r2SCAN+U+rVV10 predicts that Bi2NiHfO6 in Pc has a computed VBM–CBM gap of 3.17 eV.

HSE predicts that monoclinic Sn₃Pb₅TiRb₂Cs₁₀S₄ in P2₁/m has a computed VBM–CBM gap of 1.61 eV.

r2SCAN+U predicts that cubic V₅Cr₃O₁₂ in I2₁3 has a computed VBM–CBM gap of 0.68 eV.

HSE predicts that monoclinic OsCr₃O₆F₂ in P2 has a computed VBM–CBM gap of 1.65 eV.

r²SCAN gives zinc-blende BN a computed VBM–CBM gap of 5.00 eV. Experiment gives it a band gap of 6.0 eV (cubic (zincblende), indirect).

HSE predicts that orthorhombic Be₂SiO₄ in Pnnm has a computed VBM–CBM gap of 7.81 eV. In the lab, Be2SiO4 (R-3) shows a band gap of 8.5 eV (single crystal, 300 K, estimate from VUV reflection and luminescence excitation spectra).

r²SCAN predicts that orthorhombic SiNH in Pmn2₁ has a computed VBM–CBM gap of 5.41 eV.

r2SCAN+rVV10 gives AuScTe3 in P-1 a computed VBM–CBM gap of 0.00 eV.

r2SCAN+rVV10 gives Pd2Bi in C2/m a computed VBM–CBM gap of 0.00 eV. Measurements on Pd2Bi (phase not stated) find a band gap of 0 eV (a metal, no gap).

HSE gives Al2VSe4 in P-3m1 a computed VBM–CBM gap of 1.66 eV.

r2SCANh predicts that TiP2S6 in Fdd2 has a computed VBM–CBM gap of 2.30 eV.

r²SCAN gives BaFe2GeSe6 in I222 a computed VBM–CBM gap of 1.11 eV.

HSE predicts that BeH2 in Pnma has a computed VBM–CBM gap of 7.16 eV.

r²SCAN gives monoclinic CuLu₃O₅ in P2₁/c a computed VBM–CBM gap of 2.79 eV.

r²SCAN predicts that orthorhombic WZn₃LuN₅ in Ima2 has a computed VBM–CBM gap of 2.54 eV.

r2SCAN+rVV10 predicts that monoclinic ZrGaBiO₅ in P2₁/c has a computed VBM–CBM gap of 2.75 eV.

r2SCAN+rVV10 gives Mg10MnBi6Te2 in Pm a computed VBM–CBM gap of 0.67 eV.

r²SCAN predicts that Rb2HgP in R-3m has a computed VBM–CBM gap of 1.53 eV.

r2SCAN+rVV10 predicts that Y2ZrGeTe6 in C2/m has a computed VBM–CBM gap of 0.63 eV.

HSE gives cubic TcBaO₃ in Pm3̄m a computed VBM–CBM gap of 2.79 eV.

HSE predicts that trigonal Ag₂LiCl₃ in P3̄m1 has a computed VBM–CBM gap of 3.29 eV.

vdW-DF3-opt2 gives orthorhombic AgSbTeS in Pnma a computed VBM–CBM gap of 0.89 eV.

HSE predicts that tistarite (Ti₂O₃) has a computed VBM–CBM gap of 0.41 eV. When it is measured, the band gap is 0.1 eV (α, approximate value).

HSE predicts that tetragonal Mn₂MgTe₃ in I4̄m2 has a computed VBM–CBM gap of 3.03 eV.

r2SCAN+U predicts that trigonal RhScNiO₅ in P3c1 has a computed VBM–CBM gap of 0.00 eV.

HSE predicts that monoclinic Cr₂NiS₄ in C2/m has a computed VBM–CBM gap of 1.58 eV.

HSE gives RbZnAlF6 in Imma a computed VBM–CBM gap of 7.33 eV.

HSE gives monoclinic Fe₂AgKS₄ in Pc a computed VBM–CBM gap of 1.99 eV.

r2SCAN+U gives triclinic PdNiF₄ in P1̄ a computed VBM–CBM gap of 0.70 eV.

r2SCAN+rVV10 predicts that monoclinic VSc₂CoN₄ in P2₁/c has a computed VBM–CBM gap of 0.00 eV.

r2SCAN+rVV10 gives trigonal Bi₃Pd₃Y in P3 a computed VBM–CBM gap of 0.00 eV.

HSE predicts that CdBr2Cl3 in P-1 has a computed VBM–CBM gap of 1.87 eV.